First-principles data

formula & symmetry & method & result & measured \\
\hline
fergusonite yttrium niobate & - & r2SCAN+rVV10 & theoretical E$_{g}$^dir 4.29 eV & band gap 4.1 eV (powder, absorption edge and luminescence excitation) \\
RbCuFeF7 & P4mm & r2SCAN meta-GGA & theoretical E$_{g}$^dir 0.69 eV & - \\
K$_{2}$Ba$_{2}$W$_{3}$O$_{12}$ & P1 & r2SCAN meta-GGA & theoretical E$_{g}$^dir 5.14 eV & - \\
Lu$_{4}$O$_{5}$F$_{2}$ & R-3m & HSE06 hybrid DFT & theoretical E$_{g}$^dir 6.06 eV; density ρ 9.77 g/cm3 & - \\